optB88-vdW run on GaAl5Sb6 (#8) finished: mean electron mass = 0.10 m_e
SCAN run on Pd3Cu3Sn2 (#25) finished: computed band gap = 0.00 eV
PET-OMat-S (machine-learned potential) run on V2Ir3Cu3 (#115), under 20 GPa finished: volume = 12.3 Å³/atom
DFT-LDA run on CoPdNi2Si8 (Cm) (remark: doubtful: it includes the strain energy of another functional's geometry) finished: energy of formation = -0.47 eV/atom
spline MEAM (force field) run on Si (#217), under 1 GPa finished: volume = 21.7 Å³/atom; vs observed: Si (Fd-3m) at ambient pressure: volume 20.02 Å³/atom (diffraction)
MACE-MPA-0 (machine-learned potential) run on CuAlO2 (#156) finished: elastic constant C44 = 24.69 GPa
DFT (PBEsol) run on CsCl-type RuSi (#221) (remark: doubtful: it includes the strain energy of another functional's geometry) finished: energy of formation = -0.68 eV/atom; vs observed: RuSi (phase not stated): formation enthalpy -15.9 kcal/mol (298 K)
DFT (PBEsol) run on PdNi (#166), ε_biax = +1.5% in the (0001) plane, all other strains zero finished: net moment = 0.50 μB/atom
GLLB-SC run on Sr2HfTiO6 (#38), ε_biax = +1.5% in the (001) plane (remark: doubtful) finished: hole mass (harmonic mean over directions) = 1.759 m_e
PBE+U run on Ca2FeNbO6 (#11) finished: lattice constant a = 5.478 Å, lattice constant b = 7.814 Å, lattice constant c = 5.659 Å, β of the conventional cell = 90.20 °
DFT (PBEsol) run on Ti2Pt2GeSi (P-4m2), +0.75% biaxial strain in the (001) plane (remark: doubtful) finished: mean electronic relative permittivity = 18.67, long-wavelength refractive index (mean over directions) = 4.320
DFT (PBEsol) run on C (#227), ε_biax = +3.6% in the (001) plane finished: density = 3.351 g/cm³, mean distance to the nearest neighbour = 1.570 Å, shortest distance from C to its first shell of neighbours = 1.570 Å, longest distance from C to its first shell of neighbours = 1.570 Å, strain normal to the (001) plane = -0.927 %; vs observed: unstrained C (diamond, Fd-3m): density 3.51 g/cm³ (298 K, type I)
DFT (r2SCAN) run on Ca3P2 (#164) finished: density = 2.274 g/cm³, mean distance to the nearest neighbour = 2.877 Å, lattice constant a = 4.678 Å, lattice constant c = 7.019 Å, mean distance from the Ca site to its first shell of neighbours = 2.984 Å; vs observed: Ca3P2 (phase not stated): density 2.51 g/cm³
DFT (PBEsol) run on MoSe2, sheet, isotropic in-plane strain of +1.5% (remark: without LO-TO splitting) finished: top optical phonon = 352 cm-1
DFT (PBEsol) run on Hf2Zr3TiN6 (#8), ε_biax = +1% in the (001) plane finished: lattice constant a = 10.63 Å, lattice constant b = 3.200 Å, lattice constant c = 8.968 Å, density = 9.225 g/cm³, mean distance to the nearest neighbour = 2.215 Å, shortest distance from N to its first shell of neighbours = 2.184 Å
MACE-MPA-0 (machine-learned potential) run on EuZn2CSe (#156), ε_biax = -1% in the (0001) plane finished: energy relative to the unstrained cell = 1.377 meV/atom, mean in-plane stress, positive in tension = -1.253 GPa